crystal; symmetry; system; functional; remark; calculated minimum direct band gap [eV]; measured
ordered Cd₀.₅Zn₀.₅Se; R3m; -; HSE06@PBE; -; 1.701; Cd0.5Zn0.5Se (alloy, F-43m): band gap = 2.1 eV (experimental value quoted from Adachi's 2009 compilation)
wurtzite AlN; P63mc; (10-10) surface, 10.8 Å film; LDA; -; 2.972; bulk AlN (hexagonal, P63mc): band gap = 6.28 eV (0 K)
indium monotelluride; R3m; atomically thin sheet, 3 layers thick; HSE06@PBE; -; 1.231; InTe (P63/mmc): band gap = 2.1 eV (film, 1 layer, scanning tunnelling spectroscopy)
indium(I) iodide; Cmcm; -; BLYP; -; 1.176; -
tin selenide; -; (001) thin film, film thickness ~12 Å; r2SCAN+rVV10; -; 0.684; -
CaI2; Pnnm; (001) surface, 4.5 Å film; PBEsol; -; 4.132; -
ordered InSe₀.₅S₀.₅; R3m; atomically thin sheet, 4 layers thick; HSE06@PBE; -; 1.317; -
AlInAsSb; R3m; -; PBE+D3; doubtful: the gap is so narrow that the bands may be crossed or inverted; 0.140; -
GaAl2P3; P3m1; -; HSE06@PBE; -; 3.083; -
hexagonal zinc selenide; -; (10-10) face, 13.8 Å thick layer; HSE06@PBE; -; 2.646; bulk ZnSe (wurtzite, P63mc): band gap = 2.8 eV (300 K, direct)
SnPbSTe; R3m; (11-20) face, 6.6 Å thick layer; HSE06@PBE; -; 1.065; -
ordered Sn₀.₅Ge₀.₅O₂; P2₁/c; -; HSE06; -; 2.603; -